As4P3Cl3 (Pc, #7) by PBEsol+D3 -> directional harmonic mean hole mass ⟨1/m_h*⟩⁻¹ 1.618 m0
PbBi (P-6m2, #187) by LAK -> V/N 34.9 Å³ per atom
SnPb3Se2Te2 (C2/m, #12) by MACE-MPA-0 (machine-learned potential) -> V/N 32.2 Å³ per atom
CaCd2As2 (P-3m1, #164) by PBE0 -> theoretical lowest direct bandgap 1.453 eV
KBaZrNbO6 (F-43m) by DFT-PBEsol -> lowest optical phonon frequency at Γ (imaginary shown as negative) 103.6 cm-1, average high-frequency dielectric constant 5.358, orientationally averaged refractive index in the long-wavelength limit 2.315, refractive index difference n_e − n_o 0.000
Ru (Fm-3m) by DFT-r2SCAN -> B_0 333 GPa [lab value: Ru (hexagonal, P63/mmc): bulk modulus = 321 GPa]
zincblende aluminum arsenide (F-43m, #216) by DFT-PBE (remark: without LO-TO splitting) -> ω_max(Γ) 346 cm-1 [lab value: highest zone-centre phonon = 363 cm⁻¹ (zinc blende, Raman)]
Cs2YAgCl6 (Fm-3m, #225) by DFT-PBEsol -> theoretical energy gap 3.69 eV
CdHgSSe (Pmm2, #25), under biaxial strain of +1.2% in the (001) plane by DFT-HSE06 -> theoretical energy gap 0.86 eV
InGa2AlO6 (Cm, #8), under biaxial strain of +0.8% in the (001) plane by DFT-PBE -> cell parameter a 12.62 Å, lattice constant b 3.156 Å, unit-cell edge length c 6.035 Å, density ρ 5.365 g/cc, mean nearest-neighbor separation 1.901 Å, minimum first-shell coordination distance d_min of Al 1.843 Å
FeSbTe4 (P2/m, #10), +1.8% shear deformation between [010] and [001] by rev-vdW-DF2 -> mean nearest-neighbor separation 2.649 Å, minimum first-shell coordination distance d_min of Te 2.570 Å, distance from Te to its farthest first-shell neighbor 2.601 Å
Sn2Mo2SSe7 (P3m1) by PBE+D3(BJ) -> electronic density of states near the Fermi level (within about 0.4 eV) 0.328 states/eV per atom